Simulation summary

Task: estimate the WC result for trigonal Cu2InAlO4 (P-3m1, no. 164) (remark: doubtful).
Answer: hole eff. mass (directional harmonic avg.) 3.443 m_0

Task: estimate the PET-OMat-S (machine-learned potential) result for cubic potassium hexachloromolybdate(IV) (Fm-3m, no. 225) ((111)-plane biaxial strain: +2.25%).
Answer: V/N 29 A^3/atom
Experimentally, unstrained K2MoCl6 (Fm-3m) has a volume of 26.55 Å³/atom (diffraction).

Task: estimate the HSE result for a sheet of Pb2SSe (+1% biaxial strain in its plane) (remark: doubtful).
Answer: E_vac − E_CBM 2.8 eV

Q: What does PET-OMat-S (machine-learned potential) give for monoclinic Nb3W3C5 (Cm, no. 8)?
A: The Voigt–Reuss–Hill shear modulus is 141.4 GPa and the Hill-averaged Young's modulus is 346.7 GPa.

Task: estimate the GGA-PBEsol result for hexagonal Zn3TlPAs2 (P-6m2, no. 187) ((0001)-plane biaxial strain: +0.5%) (remark: doubtful).
Answer: mean in-plane stress σ∥ (positive = tensile) 0.524 GPa

Task: estimate the LDA result for tetragonal FeCo2Ni (P4/mmm, no. 123).
Answer: mean density of states in a window of roughly ±0.2 eV centred on EF 0.921 states/eV per atom, average band velocity magnitude at EF 2.997 10⁵ m/s, spin polarization near EF -58.04 % and maximum atom-resolved spin moment 2.551 μ_B

Task: estimate the PET-MAD-S 1.6 (machine-learned potential) result for rhombohedral NaAsF4 (R-3m, no. 166).
Answer: formation enthalpy -2.3 eV/atom

Q: What does PET-OMat-S (machine-learned potential) give for a sheet of ZrTiS2Se2 (+0.5% uniaxial strain along a shortest lattice vector)?
A: The E(ε) − E(0) is 0.184 meV atom⁻¹ and the uniaxial stress as force per unit width (positive for tension) is 0.313 N/m.

Task: estimate the r²SCAN+rVV10 result for rhombohedral In4AlP5 (R3m, no. 160) (under uniaxial strain of -2% in the [0001] direction).
Answer: electron band mass 0.11 m_0

Q: What does GGA-PBEsol give for pyrite-type platinum diphosphide (remark: doubtful)?
A: The electron band mass is 0.24 m_0.

Q: What does r²SCAN give for tetragonal VTiTaC3 (I4mm, no. 107) ((001)-plane biaxial strain: +1.6%)?
A: The mean density of states in a window of roughly ±0.2 eV centred on EF is 0.431 states/eV per atom.

Task: estimate the PET-OMat-S (machine-learned potential) result for orthorhombic TaReMoP3 (Amm2, no. 38).
Answer: lowest zone-centre optic mode frequency (negative when imaginary) 73.99 cm⁻¹

Task: estimate the r²SCAN result for orthorhombic BiPb2NbO6 (Pmm2, no. 25).
Answer: formation enthalpy -1.8 eV/atom

Task: estimate the AM05 result for KCo2In9 (P6/mmm) (+3% biaxial strain in the (10-10) plane, other dimensions held).
Answer: mean density of states in a window of roughly ±0.4 eV centred on EF 0.419 states/eV per atom

Task: estimate the GGA-PBE result for ScSbO4 (Cmmm) (+3.6% shear strain between [001] and [010]).
Answer: E(ε) − E(0) 3.596 meV atom⁻¹ and tangential stress 2.604 GPa

Q: What does PBE+D3 give for orthorhombic calcium digermanide (Cmmm, no. 65) (remark: doubtful: it includes the strain energy of another functional's geometry)?
A: The total-energy difference E − E_R-3m is 101.9 meV atom⁻¹.

Task: estimate the GGA-PBEsol result for cubic Ba2RuTaO6 (Fm-3m, no. 225).
Answer: lowest zone-centre optic mode frequency (negative when imaginary) 120.1 cm⁻¹

Task: estimate the TPSS result for tetragonal gadolinium oxide bromide (P4/nmm, no. 129).
Answer: net spin moment 2.3 μB per atom

Q: What does r²SCAN give for beta-disilver telluride (+1.5% equibiaxial strain in (001), other strain components zero)?
A: The average nearest-neighbor distance is 2.878 angstrom, the shortest bond length from Te to its first coordination sphere is 2.865 angstrom and the longest center-to-vertex distance in the Te coordination polyhedron is 3.252 angstrom.

Task: estimate the MS2 result for monoclinic FeCo2NiB4 (Pm, no. 6) ((010)-plane biaxial strain: +1%).
Answer: theoretical band-gap energy 0.0 eV

Task: estimate the GGA-PBE result for cubic Mg3CTe (Pm-3m, no. 221).
Answer: theoretical smallest direct gap 0.770 eV

Task: estimate the r²SCAN result for monoclinic IrNi3Ge2Si2 (Pm, no. 6) ((100)-plane biaxial strain: +1.5%).
Answer: mean density of states in a window of roughly ±0.2 eV centred on EF 0.276 states/eV per atom

Task: estimate the HSE result for an isolated sheet of germanium(II) sulfide (using the GeSe cell parameters).
Answer: E_vac − E_CBM 3.3 eV

Task: estimate the GGA-PBE result for tetragonal MgZnO2 (P-4m2, no. 115) ((001)-plane biaxial strain: -2%).
Answer: lattice parameter along the a axis 3.218 angstrom, lattice constant c 4.683 angstrom, theoretical density 4.165 g/cm³, average nearest-neighbor distance 1.983 angstrom, shortest bond length from O to its first coordination sphere 1.976 angstrom and longest center-to-vertex distance in the O coordination polyhedron 2.004 angstrom

Q: What does WC give for tetragonal InAlN2 (I-42d, no. 122)?
A: The theoretical smallest direct gap is 1.457 eV.
As measured, Al0.5In0.5N (alloy, wurtzite, P63mc) has an optical gap of 2.56 eV (film, sputtered on sapphire, degenerate n-type 10^20-10^21 cm-3, Burstein-Moss shifted).

Task: estimate the GGA-PBEsol result for PtCu2 (Pnnm) (on the lattice of PtGe2).
Answer: theoretical band-gap energy 0.0 eV

Task: estimate the r²SCAN result for tetragonal GaAl3N4 (P-4m2, no. 115).
Answer: V/N 11 A^3/atom

Q: What does GGA-PBEsol give for an isolated sheet of V2Se3Te (under an in-plane biaxial strain of -2.4%)?
A: The maximum atom-resolved spin moment is 0.840 μ_B, the E(ε) − E(0) is 13.14 meV atom⁻¹ and the average in-plane stress σ2D (+ tensile, − compressive) is -2.714 N/m.

Q: What does r²SCAN give for monoclinic diniobium pentoxide (P2/m, no. 10)?
A: The formation enthalpy is -2.9 eV/atom.
In experiments on it, the formation enthalpy is -454 kcal/mol (high-temperature form, 298 K).

Q: What does r²SCAN+D3(BJ) give for trigonal Cd2ZnCl6 (P-3m1, no. 164) (under uniaxial strain of +1.5% in the [11-20] direction)?
A: The lattice parameter along the a axis is 3.721 angstrom, the lattice constant c is 17.45 angstrom, the theoretical density is 3.950 g/cm³, the average nearest-neighbor distance is 2.566 angstrom, the shortest bond length from Cl to its first coordination sphere is 2.471 angstrom and the longest center-to-vertex distance in the Cl coordination polyhedron is 2.630 angstrom.

Q: What does rev-vdW-DF2 give for hexagonal NbSbI (P-6m2, no. 187)?
A: The mean density of states in a window of roughly ±0.2 eV centred on EF is 0.620 states/eV per atom.

Task: estimate the GGA-PBEsol result for rhombohedral GeSnCSe (R3m, no. 160) (external pressure of 2 GPa).
Answer: mean density of states in a window of roughly ±0.2 eV centred on EF 0.372 states/eV per atom and average band velocity magnitude at EF 7.683 10⁵ m/s